crystal; space group; method; result; experimental value
Cu2TlAlS3Se; P1; DFT-r2SCAN; formation enthalpy -0.61 eV per atom; -
cubic FeIn; Pm-3m; PBEsol+DMFT; "highest long-lived on-site d-electron moment in the paramagnetic (PM) phase 1.775 Bohr magnetons; highest instantaneous on-site magnetic moment of the d electrons 2.289 Bohr magnetons; ratio of the quasiparticle effective mass to the band mass 3.650"; -
tetragonal Sr3Al2Se6; I4/mmm; TM; D(E) averaged from about 0.4 eV below to about 0.4 eV above E_F 0.110 states/eV per atom; -
TaVB4; Immm; BEEF-vdW; cell volume per atom 8.6 Å³ per atom; -
orthorhombic Ta2O5; Pmmn; r2SCAN+rVV10; cell volume per atom 13.7 Å³ per atom; Ta2O5 (Pmmm): volume 12.73 Å³/atom (diffraction)
tetragonal AuInAg2; P4/mmm; DFT-HSE06; computed band-gap energy 0.00 eV; -
tetragonal YRhAl5; P4/mmm; DFT-HSE06; D(E) averaged from about 0.2 eV below to about 0.2 eV above E_F 0.227 states/eV per atom; -
hexagonal Ta4Al3; P6/mmm; r2SCAN+SOC; cell volume per atom 16.5 Å³ per atom; -